Calculated properties

- MoRe2O9 (P4/mmm): LDA D(E) averaged from about 0.4 eV below to about 0.4 eV above EF 0.164 states/eV per atom
- rocksalt potassium chloride: SevenNet-0 (machine-learned potential) isotropic shear modulus μ (Hill approximation) 6.65 GPa, polycrystalline Young's modulus (Hill) 17.10 GPa, stiffness matrix element C11 32.38 GPa, stiffness matrix element C12 3.68 GPa, stiffness matrix element C44 3.75 GPa, VRH Poisson's ratio 0.285 [observed: shear modulus = 9.51 GPa (NaCl structure, polycrystal, 298 K, Voigt-Reuss-Hill average of single-crystal constants, from single-crystal elastic constants), Young's modulus = 24 GPa (single crystal, 298 K, forged), C11 = 40.95 GPa (adiabatic), C12 = 7.25 GPa (rocksalt), C44 = 6.3 GPa (cubic, single crystal), Poisson's ratio = 0.27 (sylvite, isotropic polycrystal average)]
- Mn2IrCoGe2 (P-6m2), +2% biaxial strain in the (0001) plane: MACE-MPA-0 (machine-learned potential) cell volume per atom 14.0 Å³ per atom
- Cd2AsCl (P3m1), ε_[0001] = +1%, uniaxial: MACE-MPA-0 (machine-learned potential) (remark: doubtful: it relaxed to a cell whose proportions differ from the given one's by over 8%) cell volume per atom 32.1 Å³ per atom
- FeMo3N4 (P2/m), uniaxial [010] strain of +3%, laterally clamped: PBE calculated Eg 0.00 eV
- Cu3Pt2 (R-3m), under biaxial strain of +1% in the (11-20) plane: PBEsol D(E) averaged from about 0.2 eV below to about 0.2 eV above EF 0.487 states/eV per atom
- ReMo2NbS8 (P3m1): PBE+D3(BJ) cell volume per atom 17.5 Å³ per atom
- cubic PbHfO3 (Pm-3m), started as Pmmm: PBE calculated Eg 2.37 eV [observed: PbHfO3 (perovskite, Pbam): band gap = 3.4 eV (optical measurement)]
- yttrium oxide (Pbcn): r²SCAN+rVV10 cell volume per atom 14.0 Å³ per atom [observed: Y2O3 (Ia-3): volume = 15.07 Å³/atom (298 K, diffraction)]
- Tl6SiGeF14 (Cmmm), under an applied pressure of 4.5 GPa: SevenNet-0 (machine-learned potential) cell volume per atom 15.8 Å³ per atom
- Na3Bi2 (C2/c), -2.4% uniaxial strain along [100]: LDA (remark: doubtful) D(E) averaged from about 0.2 eV below to about 0.2 eV above EF 0.275 states/eV per atom
- RbAlO2 (Fd-3m), +0.8% biaxial strain in the (111) plane: PBEsol (remark: doubtful) directional harmonic mean hole mass ⟨1/mh*⟩⁻¹ 1.482 m₀
- AuSbPI (P3m1): SCAN (remark: doubtful: it includes the strain energy of another functional's geometry) formation energy per atom 0.12 eV/atom
- NbTaN2 (P-6m2): r2SCAN formation energy per atom -1.37 eV/atom
- Sn3SiTe8 (P-3m1): LDA (VWN) D(E) averaged from about 0.4 eV below to about 0.4 eV above EF 0.554 states/eV per atom
- NiZrSi2 (Pmn21), ε_[001] = +1.5%, uniaxial: PBE calculated Eg 0.00 eV